Simulation summary

PdNiSn2 (P-3m1); DFT-PBEsol; formation energy -0.34 eV per atom
AlIn3P2N2 (Cm, no. 8); DFT (LDA); density of states within about 0.4 eV of the Fermi level 0.119 states/eV per atom
Pb2RuZrO6 (I4/m); DFT-PBEsol; density 8.976 g/cm³; mean distance to the nearest neighbour 2.117 Å; lattice constant a 5.663 Å; lattice constant c 8.108 Å; mean distance from the Zr site to its 6 nearest neighbours 2.080 Å
CoMnLu (Imma, no. 74); SevenNet-0 (machine-learned potential) (remark: not the ground state); formation energy -0.18 eV per atom
ordered AlP0.6As0.4 (Imm2, no. 44); DFT-PBEsol; longitudinal speed of sound in a polycrystal 6.867 km/s; transverse speed of sound in a polycrystal 3.837 km/s; elastic Debye temperature 458.2 K
SnZrSe2Te2, free-standing 2D crystal, -1.5% biaxial strain in its plane; DFT-PBEsol (remark: doubtful); work function 5.26 eV
TiGe2O6 (C2, no. 5), on the lattice of TiSi2O6; DFT-PBEsol; lowest optical phonon at the zone centre (negative if imaginary) 94.83 cm⁻¹; mean electronic relative permittivity 3.324
Pb2GeSe3 (P3m1, no. 156), P3m1 order with 33% unlike pairs; revPBE (remark: doubtful: it includes the strain energy of another functional's geometry); energy relative to the P-3m1 order with 33% unlike pairs 0.182 meV/atom
PtSnS2Se2, free-standing 2D crystal, +2% uniaxial strain in its plane, at right angles to a shortest lattice vector; DFT-r2SCAN (remark: doubtful); ionization potential 5.73 eV
Zr2Pb3O7 (I4/mmm, no. 139); LAK; calculated band gap 2.65 eV
Ti5NbC3N3 (Cm), -1.6% uniaxial strain along [100]; MS2; density of states within about 0.4 eV of the Fermi level 0.319 states/eV per atom
AlGaIn2N4 (R3m, no. 160); SevenNet-0+D3(BJ) (machine-learned potential); formation energy -0.45 eV per atom
2H-germanium, +2.4% uniaxial strain along [11-20]; DFT-PBEsol; energy relative to the unstrained cell 4.575 meV/atom; uniaxial stress, positive in tension 2.679 GPa
Ag3In4 (Amm2); PET-MAD-S 1.6 (machine-learned potential); formation energy 0.00 eV per atom
LaAlGe (lanthanum aluminum germanide) (I4_1md, no. 109); WC; density of states within about 0.2 eV of the Fermi level 0.233 states/eV per atom
Cd2SeTe (P3m1); DFT (LDA) (remark: doubtful: the gap is so narrow that the bands may be crossed or inverted); calculated smallest direct gap 0.067 eV
rock-salt zinc(II) oxide (Fm-3m, no. 225); HSE06@PBE; calculated band gap 2.44 eV [expt.: ZnO (phase not stated): band gap = 3.37 eV (direct, bulk, approximate)]
millerite (NiS) (R3m), -1% biaxial strain in the (0001) plane; RPBE; density of states within about 0.2 eV of the Fermi level 0.454 states/eV per atom
Pd7Se2 (P2_1/c, no. 14), -3.6% biaxial strain in the (010) plane; PET-OMat-S (machine-learned potential); volume 15.8 Å³ per atom [expt.: unstrained Pd7Se2 (P21/c): volume = 15.45 Å³/atom (diffraction)]
GeSi2N4 (Imma), -0.8% biaxial strain in the (001) plane; GFN1-xTB (tight binding); energy relative to the unstrained cell 1.683 meV/atom; mean in-plane stress, positive in tension -3.608 GPa
ordered Mg3P1.5As0.5 (R-3m, no. 166); PET-OMAD-S (machine-learned potential); lowest optical phonon at the zone centre (negative if imaginary) -49.19 cm⁻¹
Na2GeO3 (sodium germanate) (Cmc2_1, no. 36), at 10 GPa; DFT (LDA); hole mass (harmonic mean over directions) 2.649 m_e
CdCl2 (R-3m), +1% biaxial strain in the (0001) plane; revPBE+D3(BJ); volume 24.8 Å³ per atom [expt.: unstrained CdCl2 (R-3m): volume = 24.94 Å³/atom (diffraction)]
CsO (cesium peroxide) (Immm, no. 71); GLLB-SC; mean electron effective mass 0.75 electron masses
GaAl2As2Bi (P3m1); DFT (LDA); elastic constant C33 126.1 GPa; elastic constant C44 30.63 GPa; Poisson's ratio (Hill average) 0.263; longitudinal speed of sound in a polycrystal 4.487 km/s; transverse speed of sound in a polycrystal 2.545 km/s; elastic Debye temperature 288.3 K
NiRu (P4/mmm, no. 123); PW91; volume 12.4 Å³ per atom
wurtzite CdS (P63mc), +2% biaxial strain in the (10-10) plane; DFT (LDA); energy relative to the unstrained cell 4.902 meV/atom; mean in-plane stress, positive in tension 1.760 GPa
B2 RuHf (Pm-3m, no. 221); DFT-PBEsol; volume 16.5 Å³ per atom [expt.: volume = 16.77 Å³/atom (diffraction)]
GeSb2SeTe3, sheet, +1% uniaxial strain along a shortest lattice vector; GLLB-SC; mean electron effective mass 0.12 electron masses
Ti2Cl3I3 (Amm2), +1% uniaxial strain along [100]; optB88-vdW; largest spin moment on one atom 0.001 μB
Sb2Te3 (antimony(III) telluride) (Pnma, no. 62); SevenNet-l3i5+D3(BJ) (machine-learned potential); shear modulus (Hill average) 10.82 GPa; Young's modulus (Hill average) 28.95 GPa; Poisson's ratio (Hill average) 0.338 [expt.: Sb2Te3 (R-3m): shear modulus = 18 GPa (polycrystal, 300 K, resonant ultrasound), Young's modulus = 45 GPa (polycrystal, 300 K, resonant ultrasound)]
BaLi4N2 (I4_1/amd, no. 141), +0.5% biaxial strain in the (110) plane; DFT-PBEsol (remark: doubtful); hole mass (harmonic mean over directions) 2.020 m_e